{"formula": "LiHS", "sg": "Ama2", "xc": "HSE06@PBE", "computed widest gap near the Fermi level [eV]": 4.495, "computed gap between filled and empty levels [eV]": 4.495}
{"formula": "orthorhombic PdGe", "xc": "PET-OMat-S (machine-learned potential)", "volume [Å³/atom]": 16.6, "measured": "volume = 15.75 Å³/atom (diffraction)"}
{"formula": "MoTaS4", "sg": "P-6m2", "case": "Re incorporated on the Mo sublattice, (0001)-oriented, in-plane biaxial strain of -1.2%, 1 of 4 sites doped", "xc": "r2SCAN+rVV10", "remark": "doubtful: it includes the strain energy of another functional's geometry", "substitution energy [eV]": 1.45}
{"formula": "ordered Ge0.125Si0.875", "sg": "P1", "case": "Co incorporated on the Si sublattice (site 3 of 7), 1 out of 28", "xc": "LAK", "remark": "doubtful: it includes the strain energy of another functional's geometry", "substitution energy [eV]": 2.60}
{"formula": "ZrO2", "sg": "P42/nmc", "case": "neutral Zr vacancy, 24-atom cell", "xc": "DFT (LDA)", "mean outward shift of the defect site's first shell of neighbours [Å]": 0.100, "largest shift of a host atom [Å]": 0.224}
{"formula": "ZnTiSb2", "sg": "R3m", "xc": "PET-OMat-S+D3(BJ) (machine-learned potential)", "volume [Å³/atom]": 24.0}
{"formula": "NbCsF6(11-20)", "sg": "R-3", "case": "film thickness 8.0 Å", "xc": "DFT-PBEsol", "electron affinity [eV]": 3.94}
{"formula": "PbSi2Ge3", "sg": "Imm2", "xc": "DFT-PBEsol", "density of states within about 0.2 eV of the Fermi level [states/eV per atom]": 0.078}
{"formula": "ordered In0.5Ga0.5AlO3", "sg": "Cm", "case": "neutral In on the Al site (6-fold site), 30-atom cell, chemical potentials of the pure elements", "xc": "WC", "remark": "doubtful: it includes the strain energy of another functional's geometry", "formation energy [eV]": 3.36}
{"formula": "ReBaO3", "sg": "P63/mmc", "xc": "DFT-PBEsol", "density of states within about 0.4 eV of the Fermi level [states/eV per atom]": 0.476}
{"formula": "Ge2SbAuTe5", "sg": "P3m1", "case": "Br substituting for Te (next to 6 Ge), 1 in 20", "xc": "DFT-PBE", "density of states within about 0.4 eV of the Fermi level [states/eV per atom]": 0.383}
{"formula": "NaBiS2", "sg": "R-3m", "case": "(11-20) surface, 4.0 Å film", "xc": "DFT-PBE", "electron affinity [eV]": 2.50}